DFT results

PET-OMAD-S (machine-learned potential) gives VWCN (space group R3m) (remark: without LO-TO splitting) a top zone-centre optical mode of 753 cm^-1.
DFT-LDA gives rutile SnO2 (+1% biaxial strain parallel to (001)) (remark: without LO-TO splitting) a top zone-centre optical mode of 728 cm^-1. As measured, unstrained SnO2 (rutile (cassiterite), P42/mnm) has a highest zone-centre phonon of 773 cm⁻¹ (Raman).
DFT-LDA gives GaAl4As5 (space group Imm2) (remark: without LO-TO splitting) a top zone-centre optical mode of 367 cm^-1.
Stillinger-Weber (force field) gives ordered Hg0.5Zn0.5S (space group P6_3mc) (remark: without LO-TO splitting) a top zone-centre optical mode of 449 cm^-1.
SevenNet-l3i5 (machine-learned potential) gives BaSrYTaO6 (space group F-43m) (remark: without LO-TO splitting) a top zone-centre optical mode of 816 cm^-1.
PET-MAD-S 1.6 (machine-learned potential) gives Ba2SrPbO (space group P4/mmm) ((001) in-plane biaxial strain of +3.6%, no out-of-plane cell relaxation) (remark: without LO-TO splitting) a top zone-centre optical mode of 185 cm^-1.
PBEsol+D4 predicts that KNa2AgO2 (space group I4mm) (remark: without LO-TO splitting) has a top zone-centre optical mode of 539 cm^-1.
DFT (PBEsol) predicts that MgIn2HfO6 (space group P-3m1) (remark: without LO-TO splitting) has a top zone-centre optical mode of 665 cm^-1.
DFT (r2SCAN) gives ordered Hf0.5Zr0.5O2 (space group R-3m) (under an applied pressure of 4.5 GPa) (remark: without LO-TO splitting) a top zone-centre optical mode of 613 cm^-1.
PET-OMAD-S (machine-learned potential) predicts that ordered Li0.5K0.5Br (space group P4/mmm) (remark: without LO-TO splitting) has a top zone-centre optical mode of 306 cm^-1.
GFN1-xTB (tight binding) gives ordered In0.5Ga0.5P0.5As0.5 (space group R3m) ((0001) in-plane biaxial strain of +2.4%, no out-of-plane cell relaxation) (remark: without LO-TO splitting) a top zone-centre optical mode of 303 cm^-1.
DFT (r2SCAN) predicts that In2PAs (space group P3m1) (+2% biaxial strain in the (0001) plane) (remark: without LO-TO splitting) has a top zone-centre optical mode of 321 cm^-1.